According to r²SCAN, the C5 Hf6 (10-1) surface (space group C2/m) has a work function of 3.48 eV.

According to r²SCAN, ordered Sr0.5Ca0.5O2 (space group C2/m) has an electronic permittivity by r2SCAN of 3.17.

According to r²SCAN, Dy2 S2 Te1 (space group Immm) has a volume of 30.1 Å³ per atom.

At the r2SCAN+U level, Ba1 Ca1 F7 Fe1 (space group P2_1/c) shows a bulk modulus of 56 GPa.

At the HSE06+D3 level, Au2 S1 Se2 Sn1 (space group Cmc2_1) shows a magnetic moment of 0.00 μB per atom.

As measured, Ba19In9N9 (C2/m) has a volume of 31.00 Å³/atom (293 K, diffraction). According to r²SCAN, Ba19In9N9 (space group C2/m) has a volume of 31.4 Å³ per atom.

At the r2SCAN+rVV10 level, Au2 Gd3 In3 (space group P-62m) shows a calculated band gap of 0.00 eV.

At the r2SCAN+rVV10 level, the AuCu3-type ScIn3 (100) surface shows a surface energy of 0.98 J/m².

Experimentally, CaMn2O4 (Pbcm) has a density of 4.64 g/cm³ (marokite, measured specific gravity). At the r²SCAN level, CaMn2O4 (space group Pbcm) shows a density of 4.68 g/cm³, an energy above competing phases of -43 meV/atom and a cohesive energy of 5.34 eV/atom.

At the r²SCAN level, B2 N4 Tb3 (space group Immm) (remark: 4f levels left out) shows a calculated band gap of 0.00 eV.

At the r2SCAN, against HSE06's band edges level, the point defect P_i in Cu10 Hg3 S20 Sn5 Zn2 (space group C2) shows a defect's donor level, below the conduction-band bottom of 0.24 eV and a defect's deepest level, from the nearer band edge of 0.24 eV.

According to HSE, Bi8 Br4 Mn1 S16 Sb3 (space group P-1) has a calculated band gap of 0.00 eV.